Computed values

1. perite PbBiO2Cl: DFT-PBE calculated band gap 2.13 eV [lab value: optical gap 2.45 eV (at an unstated temperature, by diffuse reflectance, on a powder)]
2. tin selenohypodiphosphate [P21/c, No. 14], structure from r2SCAN with the rVV10 vdW correction: r2SCAN0 calculated band gap 2.51 eV [lab value: band gap 1.73 eV (single crystal)]
3. fluorite calcium fluoride: DFT-PBE lattice constant a 5.505 Å [lab value: a = 5.46 Å (fluorite, 298 K)]
4. rhombohedral TiF3 [R-3c]: PBE0 net magnetic moment 0.25 μB per atom
5. tetragonal bismuth oxychloride: HSEsol (remark: the highest of several in any direction) LO phonon at Γ 562 cm⁻¹
6. rock-salt SrS [Fm-3m]: BLYP (remark: of the electrons alone, at long wavelengths) refractive index 2.11, birefringence 0.000 [lab value: refractive index 2.107 (at 589 nm, 298 K)]
7. Na2ZnSn2S6 [Fdd2, No. 43], structure from r2SCAN with the rVV10 vdW correction: an optimally tuned hybrid with spin-orbit coupling calculated least direct gap 3.59 eV [lab value: band gap 2.71 eV (orthorhombic)]
8. hcp magnesium: vdW-DF2 isotropic shear modulus 14.8 GPa, isotropic Young's modulus 38.5 GPa, isotropic Poisson's ratio 0.301, elastic constant C11 53.7 GPa, elastic constant C12 25.1 GPa, elastic constant C13 19.7 GPa [lab value: shear modulus 16.5 GPa (hcp), Young's modulus 44.7 GPa (hexagonal, 298 K), Poisson's ratio 0.29 (polycrystal, 295 K), C11 60 GPa (hcp, single crystal), C12 25.61 GPa (hcp, single crystal, 300 K, adiabatic), C13 21.6 GPa (hexagonal, single crystal)]
9. CdP4 [P21/c]: vdW-DF2 calculated least direct gap 0.80 eV [lab value: band gap 1.15 eV (monoclinic, polycrystal, thermal gap from electrical measurements, resistivity and Hall constant)]
10. rock-salt sodium fluoride [Fm-3m, No. 225]: revPBE calculated least direct gap 6.06 eV [lab value: band gap 11.5 eV (approximate value)]
11. Ag3PO4 [P-43n], on the r2SCAN structure: PBE0 calculated band gap 2.51 eV
12. lanthanum zirconate [Fd-3m, No. 227]: PBE+D3 formation energy -3.56 eV per atom [lab value: formation enthalpy -4102 kJ/mol (powder, 298 K, high-temperature oxide melt drop solution calorimetry)]
13. CaWO4 [I41/a]: AM05 bulk modulus 76 GPa [lab value: bulk modulus 74 GPa (scheelite, powder, ADXRD in diamond-anvil cell)]
14. antifluorite Mg2Ge [Fm-3m]: DFT-PBEsol volume 21.5 Å³ per atom
15. LaAgSb2 [P4/nmm, No. 129]: AM05 volume 25.5 Å³ per atom
16. L12 FeNi3 [Pm-3m]: BEEF-vdW elastic constant C33 259 GPa, elastic constant C44 123 GPa, elastic constant C66 123 GPa [lab value: C44 124 GPa (298 K)]